Calculations on MoPt2-type VPt2 with OFR2 yield a lattice constant a of 2.714 Å, a lattice constant b of 3.776 Å and a lattice constant c of 8.338 Å. As measured, VPt2 (Immm) has a = 2.73, b = 3.8, c = 8.323 Å (diffraction, on the paper's own axes).
Calculations on BiO(IO3) (Pca2_1) with DFT-HSE06 yield a lattice constant a of 5.663 Å, a lattice constant b of 11.152 Å and a lattice constant c of 5.748 Å. Experiment gives it a = 5.658, b = 11.039, c = 5.748 Å (296 K, diffraction, on the paper's own axes).
With rVV10, we obtain for Heusler Co2TiAl (Fm-3m) a lattice constant a of 5.850 Å. When it is measured, a = 5.847 Å.
Calculations on CsLiSO4 (Pnma) with revPBE+D3 yield a lattice constant a of 8.794 Å, a lattice constant b of 5.502 Å and a lattice constant c of 9.667 Å. As measured, it has a = 8.809, b = 5.449, c = 9.444 Å (diffraction, on the paper's own axes).
Calculations on α-P4S3 (Pnma) with HSE06+D3 yield a lattice constant a of 10.188 Å, a lattice constant b of 9.338 Å and a lattice constant c of 13.341 Å. Experimentally, it has a = 10.456, b = 9.548, c = 13.625 Å (diffraction, on the paper's own axes).
Calculations on sulvanite Cu3NbS4 (P-43m) with DFT-r2SCAN yield a lattice constant a of 5.485 Å. Experimentally, it has a = 5.501 Å (powder XRD).
With vdW-DF2, we obtain for L12 Zr3Al a lattice constant a of 4.452 Å. As measured, Zr3Al (Pm-3m) has a = 4.392 Å (diffraction).
With DFT-HSE06, we obtain for Ba2GdInSe5 (Cmc2_1) a lattice constant a of 4.296 Å, a lattice constant b of 19.084 Å and a lattice constant c of 13.437 Å. Experiment gives Ba2GdInSe5 (Cmc21) a = 4.269, b = 18.79, c = 13.269 Å (153 K, diffraction, on the paper's own axes).
With HSE06+D3, we obtain for FePS3 (C2/m) (remark: D3 may have made this false) a lattice constant a of 5.874 Å, a lattice constant b of 10.192 Å, a lattice constant c of 6.553 Å and a cell angle β of 107.36 degrees. In the lab, FePS3 (C2/m) shows a = 5.947, b = 10.3, c = 6.722 Å (monoclinic C2/m layered, diffraction, on the paper's own axes).
Calculations on AlN with revPBE yield a lattice constant a of 3.145 Å and a lattice constant c of 5.042 Å. In experiments on it, a = 3.111, c = 4.978 Å (wurtzite, bulk macrocrystals).
With r²SCAN0, we obtain for DyCuGe (P6_3mc) a lattice constant a of 4.225 Å and a lattice constant c of 7.256 Å. Experimentally, it has a = 4.231, c = 7.179 Å (polycrystal, 300 K, powder XRD).
Calculations on YNiAl (P-62m) with B3LYP yield a lattice constant a of 7.048 Å and a lattice constant c of 3.890 Å. In the lab, it shows a = 7.036, c = 3.839 Å (polycrystal, powder X-ray diffraction).